Simulation summary

C₁₀H₆N₄O₄ in Fmmm (at a pressure of 1 GPa) was studied in PET-MAD-S 1.6+D3(BJ) (machine-learned potential), where its V/N equals 9.1 Å3/atom. As measured, C10H6N4O4 (Fmmm) at ambient pressure has a volume of 9.86 Å³/atom (293 K, diffraction).